{"compound": "Nb3Ru4Sn", "space_group": "R-3m", "method": "HSE03", "calculated band gap [eV]": 0.00}
{"compound": "Ru3Co2Al5", "space_group": "R-3m", "method": "LDA", "density of states within about 0.2 eV of the Fermi level [states/eV per atom]": 0.655}
{"compound": "Nb3Ta2W3", "space_group": "Immm", "method": "r²SCAN", "volume [Å³ per atom]": 17.1}
{"compound": "cubic perovskite SrNbO3", "space_group": "Pm-3m", "method": "r²SCAN", "volume [Å³ per atom]": 13.2, "experiment": "SrNbO3 (Pnma): volume 13.07 Å³/atom (diffraction)"}
{"compound": "Bi2CaHg2Na2", "space_group": "R-3m, No. 166", "system": "+2% biaxial strain in the (0001) plane, other dimensions held", "method": "r2SCAN+SOC", "density of states within about 0.2 eV of the Fermi level [states/eV per atom]": 0.351}
{"compound": "C4F6", "space_group": "R-3m, No. 166", "system": "at 3 GPa", "method": "LDA", "calculated smallest direct gap [eV]": 5.894}
{"compound": "LuKTe4", "space_group": "P4/nbm, No. 125", "method": "MGGAC", "electron effective mass [electron masses]": 0.56}
{"compound": "Pb2SnCd2Se5", "space_group": "I4mm", "method": "r²SCAN", "density of states within about 0.2 eV of the Fermi level [states/eV per atom]": 0.056}
{"compound": "Ti2ZrSrO7", "space_group": "C2, No. 5", "system": "on the lattice of CaZrTi2O7", "method": "optB86b-vdW", "calculated smallest direct gap [eV]": 3.809}
{"compound": "Ni4Au3", "space_group": "I4/mmm", "method": "HSE", "density of states within about 0.2 eV of the Fermi level [states/eV per atom]": 0.271, "spin polarisation near the Fermi level [%]": -20.76, "largest spin moment on one atom [μB]": 0.835}
{"compound": "Hg3AuSr2", "space_group": "Imm2, No. 44", "method": "r²SCAN", "density of states within about 0.2 eV of the Fermi level [states/eV per atom]": 0.607}
{"compound": "Cu4AuTb", "space_group": "F-43m, No. 216", "method": "r²SCAN", "volume [Å³ per atom]": 14.7}
{"compound": "PbFe2", "space_group": "P-3m1, No. 164", "method": "r²SCAN", "calculated band gap [eV]": 0.00}
{"compound": "NiLaO3", "space_group": "P4/mbm, No. 127", "method": "HSE", "calculated band gap [eV]": 0.00, "experiment": "NiLaO3 (R-3c): band gap 0 eV (a metal, no gap)"}
{"compound": "O1-NiO2", "system": "started as C2/m", "method": "r²SCAN", "calculated smallest direct gap [eV]": 1.470}
{"compound": "InSb3S2Se2Te2", "space_group": "Cm, No. 8", "method": "HSE06+D3(BJ)", "calculated band gap [eV]": 0.41}